First-principles data

Crystal  Space group  System  Method  Remark  Result  experiment
C3H6N10O3  P1  at 4 GPa  HSE06+D3(BJ)  doubtful  CBM effective mass 4.49 m0  -
C$_{20}$H$_{16}$Br$_2$  P$\bar{1}$, no. 2  -  r2SCAN+D4  -  atomic volume 10.4 Å³ per atom  volume 10.60 Å³/atom (133 K, diffraction)
Cr$_2$PdTe$_6$  P$\bar{3}$1m, no. 162  at 4 GPa  DFT (PBEsol)  -  density of states within about 0.2 eV of the Fermi energy 0.418 states/eV per atom; spin polarization ratio near the Fermi energy 37.40 %; maximum local spin moment 2.557 Bohr magnetons; magnetocrystalline anisotropy energy (MAE, easy axis positive) -0.131 meV per atom; magnetocrystalline anisotropy energy density (positive for an easy axis) -0.925 MJ/m³; orbital moment of the most magnetic element 0.017 Bohr magnetons  -
Ca$_2$CoPtN  P4/mmm, no. 123  -  revTPSS  -  density of states within about 0.2 eV of the Fermi energy 0.434 states/eV per atom  -
Zr2PdCu3Al2  P3m1  -  SOGGA  -  atomic volume 15.4 Å³ per atom  -
Ba$_3$Au$_4$In$_2$  C2/m, no. 12  under uniaxial strain of -2.4% in the [010] direction  PET-OMAD-S (machine-learned potential)  -  atomic volume 28.1 Å³ per atom  -
Sc2HfIn  P4/mmm  -  PET-OMat-S (machine-learned potential)  -  E$_{form}$ -0.23 eV atom⁻¹  -
Cd$_2$Ga$_2$O$_5$  R3m, no. 160  -  DFT (PBEsol)  -  atomic volume 12.6 Å³ per atom  -
Cd$_4$Hg$_2$SeTe$_5$  Cm, no. 8  at 3 GPa  HSE12  -  calculated lowest direct band-gap energy E$_{dir}$ 1.279 eV  -
Ru$_6$CoNi$_3$  P4mm, no. 99  using the Fe$_6$CoNi$_3$ cell parameters  SOGGA  -  density of states within about 0.2 eV of the Fermi energy 1.157 states/eV per atom; maximum local spin moment 0.000 Bohr magnetons  -
Pd$_6$AuLi  P4/mmm, no. 123  -  DFT (PBEsol)  -  elastic modulus C$_{33}$ 203.9 GPa; elastic modulus C$_{44}$ 77.07 GPa; Poisson's ratio (Hill) 0.357; polycrystalline P-wave velocity 4.453 km/s; shear sound speed (polycrystalline) 2.097 km/s; Debye temperature from elastic constants 288.0 K  -
LiNbCoAl  F-43m  -0.8% uniaxial strain along [110]  HSE06 hybrid DFT  -  atomic volume 12.7 Å³ per atom  -
Ti$_2$S$_2$SeTe  Cm, no. 8  -  r2SCAN+rVV10  -  average distance from the Ti site to its 6 nearest neighbors 2.543 angstrom  -
TiMnAu$_6$  C2/m, no. 12  -  PET-OMat-S (machine-learned potential)  -  softest optical mode frequency at q = 0 (negative if unstable) 47.95 cm^-1  -
ScTi$_2$AlO$_6$  R3, no. 146  -  SevenNet-l3i5 (machine-learned potential)  -  bulk modulus 197 GPa  -
CuAgCrO4  I-4  -  SCAN0  -  calculated lowest direct band-gap energy E$_{dir}$ 2.319 eV  -
C$_3$Si  Pmma, no. 51  +3% (001) biaxial strain  GFN1-xTB (tight binding)  -  calculated energy gap 1.82 eV  -
Sn5Se7  P-3m1  -  rev-vdW-DF2  -  E$_{form}$ -0.40 eV atom⁻¹  -
NbTiMoSe$_6$  P3m1, no. 156  using the NbTiMoS$_6$ cell parameters  HSE06 hybrid DFT  -  calculated energy gap 0.00 eV  -
CuInTe2  Pmn21  +3% biaxial strain in the (001) plane  HSE06 hybrid DFT  -  calculated lowest direct band-gap energy E$_{dir}$ 0.438 eV; strain energy 8.940 meV per atom; half-trace of the in-plane stress tensor (compression negative) 1.514 GPa  unstrained CuInTe2 (I-42d): band gap 1.06 eV
CaPdCl$_4$  I4/mcm, no. 140  -  HSE06 hybrid DFT  -  calculated energy gap 2.41 eV  -
CsNa$_2$SbSe$_4$  I$\bar{4}$2m, no. 121  under uniaxial strain of -0.8% in the [100] direction  HSE06 hybrid DFT  -  calculated lowest direct band-gap energy E$_{dir}$ 2.735 eV; reciprocal of the direction-averaged inverse hole effective mass 1.636 m0; strain energy 0.212 meV per atom; uniaxial stress (tension positive) -0.207 GPa  -
Co$_3$PtNi$_2$  P2/m, no. 10  +2.25% [010] uniaxial strain, lateral dimensions fixed  r2SCAN meta-GGA  -  magnetic moment per atom 1.28 μB per atom  -
Fe$_{13}$CoIr$_2$  P4/mmm, no. 123  -  DFT (PBEsol)  -  E$_{form}$ 0.00 eV atom⁻¹  -